DFT results

formula & space group & case & theory & remark & result & experimental value \\
\hline
FeSnF4 & I4 & - & r2SCAN+U & - & ρ 3.33 g/cm3 & - \\
Na2Mn3Cl8 & R-3m & compare: mixture & GGA-PBEsol & - & V_0 (PBEsol) 23.33 A^3/atom; E_f (PBEsol) -1.289 eV per atom; largest atomic magnetic moment calculated with the PBEsol functional 4.32 Bohr magnetons & volume 24.19 Å³/atom (diffraction) \\
BaCs2O4 & I-42d & - & r²SCAN & - & calculated VBM–CBM gap 2.99 eV & - \\
Al3SbSe4 & C2/m & - & DD-r2SCANH with spin-orbit coupling & - & calculated VBM–CBM gap 2.34 eV & - \\
Cl6GdNaRb2 & P2_1/c & - & r2SCAN+rVV10 & the crystal is unstable & reaction energy for hydrolysis to HCl 0.19 eV per H₂O & - \\
TaO2Cl2 & Cccm & - & r2SCAN+rVV10 & - & ρ 5.06 g/cm3; E_hull (compound itself excluded from the hull) 22 meV/atom; cohesive energy E_c 5.51 eV per atom & - \\
Ni3Si2Th2 & Cmcm & - & r²SCAN & - & formation energy from the elements -0.75 eV per atom & - \\
AgInTe4Zn2 & I-42m & - & r²SCAN & - & net magnetic moment μ 0.00 μB/atom & - \\